1. Ag2FeBr4 [Cmmm, no. 65]: r²SCAN-L formation enthalpy -0.60 eV/atom
2. CuAu-type InCuS2: DFT (PBEsol) formation enthalpy -0.52 eV/atom; vs measured: InCuS2 (I-42d): formation enthalpy = -0.5744 eV/atom
3. high-cristobalite AlPO4: DFT (PBEsol) formation enthalpy -2.72 eV/atom; vs measured: AlPO4 (phase not stated): formation enthalpy = -1733.8 kJ/mol (single crystal, 298 K)
4. InGaAl4As6 [P3m1, no. 156]: DFT (PBEsol) formation enthalpy -0.36 eV/atom
5. AgCd2Ga [R3m, no. 160]: DFT-LDA formation enthalpy 0.02 eV/atom
6. Na2InScSeS3 [Pm, no. 6]: r²SCAN+SOC formation enthalpy -1.52 eV/atom
7. Ca4Zn2NiRu3 [Cm, no. 8]: PET-OMat-S (machine-learned potential) formation enthalpy -0.08 eV/atom
8. KRhTe2 [P-3m1]: PET-OMat-S (machine-learned potential) formation enthalpy -0.63 eV/atom
9. NiB [Cmcm, no. 63]: r2SCAN meta-GGA formation enthalpy -0.25 eV/atom; vs measured: formation enthalpy = -46.4 kJ/mol (orthorhombic, 298 K)
10. Hf2ZrS2Se4 [P3m1]: DFT-LDA (remark: doubtful: it includes the strain energy of another functional's geometry) formation enthalpy -1.44 eV/atom
11. BaScCuS3 [Cmcm, no. 63]: vdW-DF2 (remark: doubtful: it includes the strain energy of another functional's geometry) formation enthalpy -1.86 eV/atom
12. Ga3Pt2 [P-3m1, no. 164]: PET-MAD-S 1.6 (machine-learned potential) formation enthalpy -0.65 eV/atom